DFT results

AlB2N2P (I-4m2), -1.2% isotropic strain within the (001) plane
functional: PBEsol
stiffness matrix element C13: 143.6 GPa
stiffness matrix element C33: 425.9 GPa
stiffness matrix element C44: 203.0 GPa
energy relative to the unstrained structure: 3.563 meV per atom
direction-averaged in-plane stress σip (positive for tension): -5.129 GPa
polycrystalline Poisson's ratio ν (Hill average): 0.205

AlB2-type YB2 (P6/mmm)
functional: PBEsol
stiffness matrix element C13: 86.44 GPa
stiffness matrix element C33: 350.8 GPa
stiffness matrix element C44: 172.2 GPa
polycrystalline Poisson's ratio ν (Hill average): 0.145
polycrystalline longitudinal sound velocity: 8.659 km s⁻¹
transverse elastic wave velocity in the polycrystal: 5.581 km s⁻¹

nickel monoaluminide (NiAl) (P-6m2)
functional: PBEsol
stiffness matrix element C13: 106.0 GPa
stiffness matrix element C33: 335.0 GPa
stiffness matrix element C44: 96.50 GPa
polycrystalline Poisson's ratio ν (Hill average): 0.289
polycrystalline longitudinal sound velocity: 6.670 km s⁻¹
transverse elastic wave velocity in the polycrystal: 3.635 km s⁻¹
expt.: NiAl (Pm-3m): Poisson's ratio 0.318 (ultrasonic pulse-echo)

ZnSiN2 (R-3m), -0.8% biaxial strain in the (0001) plane
functional: PBEsol
stiffness matrix element C13: 109.5 GPa
stiffness matrix element C33: 522.5 GPa
stiffness matrix element C44: 67.41 GPa
energy relative to the unstrained structure: 2.600 meV per atom
direction-averaged in-plane stress σip (positive for tension): -5.289 GPa
polycrystalline Poisson's ratio ν (Hill average): 0.286

wurtzite zinc oxide (P63mc), +2% isotropic strain within the (0001) plane
functional: PBEsol
stiffness matrix element C13: 101.4 GPa
stiffness matrix element C33: 178.1 GPa
stiffness matrix element C44: 39.12 GPa
energy relative to the unstrained structure: 5.281 meV per atom
direction-averaged in-plane stress σip (positive for tension): 4.123 GPa
polycrystalline Poisson's ratio ν (Hill average): 0.362
expt.: unstrained ZnO (P63mc): C13 105.1 GPa (single crystal, 300 K), C33 210.9 GPa (single crystal, 300 K), Poisson's ratio 0.35; unstrained ZnO (hexagonal, P63mc): C44 42.5 GPa (single crystal, 293 K)

ScInAlN3 (P3m1)
functional: PBEsol
stiffness matrix element C13: 99.46 GPa
stiffness matrix element C33: 438.9 GPa
stiffness matrix element C44: 113.1 GPa
polycrystalline Poisson's ratio ν (Hill average): 0.248
polycrystalline longitudinal sound velocity: 8.058 km s⁻¹
transverse elastic wave velocity in the polycrystal: 4.663 km s⁻¹

cadmoselite (cadmium selenide), at 1 gigapascals
functional: PBEsol
stiffness matrix element C13: 43.00 GPa
stiffness matrix element C33: 86.31 GPa
stiffness matrix element C44: 12.01 GPa
polycrystalline Poisson's ratio ν (Hill average): 0.386
polycrystalline longitudinal sound velocity: 3.628 km s⁻¹
transverse elastic wave velocity in the polycrystal: 1.565 km s⁻¹
expt.: CdSe (P63mc): C33 84.5 GPa (at room temperature, on a single crystal); CdSe (P63mc) at ambient pressure: C13 39.26 GPa (single crystal, 298 K), C44 13.2 GPa, Poisson's ratio 0.37, longitudinal speed of sound 3.86 km/s (single crystal, 300 K, piezoelectrically active mode), transverse speed of sound 1.59 km/s

ordered Sc0.5In0.5N (P-4m2), -1% isotropic strain within the (001) plane
functional: PBEsol
stiffness matrix element C13: 125.3 GPa
stiffness matrix element C33: 180.6 GPa
stiffness matrix element C44: 59.04 GPa
energy relative to the unstrained structure: 1.305 meV per atom
direction-averaged in-plane stress σip (positive for tension): -1.337 GPa
polycrystalline Poisson's ratio ν (Hill average): 0.366

hcp Li (P63/mmc)
functional: PBEsol
stiffness matrix element C13: 4.43 GPa
stiffness matrix element C33: 31.29 GPa
stiffness matrix element C44: 4.11 GPa
Drude ħω_p (rms average over x, y and z): 6.532 eV
intraband plasma frequency ωp (E ∥ ab): 6.534 eV
ωp ∥ c: 6.528 eV
expt.: Li (Im-3m): plasma energy 6.4 eV (by fitting optical data), plasma energy 6.4 eV (Drude fit to optical data)

CuAl (P63/mmc)
functional: r2SCAN
stiffness matrix element C13: 69.86 GPa
stiffness matrix element C33: 280.0 GPa
stiffness matrix element C44: 51.27 GPa
Drude ħω_p (rms average over x, y and z): 6.814 eV
intraband plasma frequency ωp (E ∥ ab): 6.857 eV
ωp ∥ c: 6.728 eV

VZrC2 (P-6m2)
functional: PBEsol
stiffness matrix element C13: 84.69 GPa
stiffness matrix element C33: 551.9 GPa
stiffness matrix element C44: 131.0 GPa
Drude ħω_p (rms average over x, y and z): 3.586 eV
intraband plasma frequency ωp (E ∥ ab): 2.628 eV
ωp ∥ c: 4.975 eV

TiAgAl2 (P4/mmm)
functional: PBEsol
stiffness matrix element C13: 91.55 GPa
stiffness matrix element C33: 165.7 GPa
stiffness matrix element C44: 81.77 GPa
Drude ħω_p (rms average over x, y and z): 4.416 eV
intraband plasma frequency ωp (E ∥ ab): 4.043 eV
ωp ∥ c: 5.081 eV